Computed values

Q: What does PBEsol give for ordered Sn0.125Si0.875C (No. 156) (-3% axial strain in the [0001] direction)?
A: The energy relative to the unstrained structure is 15.98 meV per atom and the tension-positive uniaxial stress is -15.63 GPa.

Q: What does PET-OMat-S (machine-learned potential) give for Ba3Hf3Mg2Sb10 (No. 38)?
A: The average volume per atom is 28.2 Å³/atom.

Task: estimate the PBE result for PbCdS2 (I4/mcm).
Answer: ρ 6.864 g cm⁻³, average nearest-neighbor distance ⟨d_NN⟩ 2.746 Å, unit-cell edge length a 7.329 Å, c-axis length 6.913 Å and average distance from the Cd site to its 4 nearest neighbors 2.601 Å

Task: estimate the r2SCAN+rVV10 result for BiLaO6RuSc (No. 146).
Answer: average DOS within approximately ±0.2 eV of the Fermi level 0.387 states/eV per atom, spin polarization around the Fermi energy -100 % and maximum local spin moment 0.804 μ_B

Q: What does MEAM (force field) give for wurtzite CSi (at a pressure of 15 GPa)?
A: The average volume per atom is 9.8 Å³/atom.
Experiment gives CSi (P63mc) at ambient pressure a volume of 10.34 Å³/atom (diffraction).

Q: What does Stillinger-Weber (force field) give for wurtzite HgTe (P63mc)?
A: The C44 is 13.02 GPa, the Poisson's ratio (Voigt–Reuss–Hill average) is 0.347, the longitudinal wave speed c_L in a polycrystal is 2.759 km/s, the aggregate shear-wave velocity V_S is 1.336 km/s and the θ_D from the mean sound velocity is 138.4 K.
Experimentally, HgTe (F-43m) has a Poisson's ratio of 0.344 (isotropic average of measured elastic constants) and a longitudinal speed of sound of 2.76 km/s (298 K). Experimentally, HgTe (sphalerite, F-43m) has a Debye temperature of 141 K.

Task: estimate the r2SCAN result for kesterite Cu2Se4SnZn (biaxially strained by -0.75% in the (001) plane) (remark: doubtful: the gap is so narrow that the bands may be crossed or inverted).
Answer: calculated bandgap 0.12 eV
In the lab, unstrained Cu2Se4SnZn (kesterite, I-4) shows a band gap of 1.0 eV (approximate value).

Task: estimate the r2SCAN+D3(BJ) result for BrHg (No. 139) (+1.6% axial strain in the [100] direction).
Answer: harmonic mean of the directional hole effective masses 0.719 m0, energy relative to the unstrained structure 0.035 meV per atom and tension-positive uniaxial stress 0.029 GPa